1. CN3Nb4 (Cm, monoclinic): MACE-MPA-0 (machine-learned potential) volume 11 Å³/atom
2. Ta-W compound TaW3 (Ama2, orthorhombic), uniaxial strain ε = +0.75% along [001]: EAM (force field) volume 17 Å³/atom
3. Co-Pt compound CoPt (Pm-3m, cubic): SevenNet-l3i5 (machine-learned potential) volume 14 Å³/atom; vs measured: CoPt (P4/mmm): volume 13.34 Å³/atom (diffraction)
4. BiGeSbTe4 (C2/m, monoclinic), (010)-plane biaxial strain: -0.5%: DFT (r2SCAN) volume 31 Å³/atom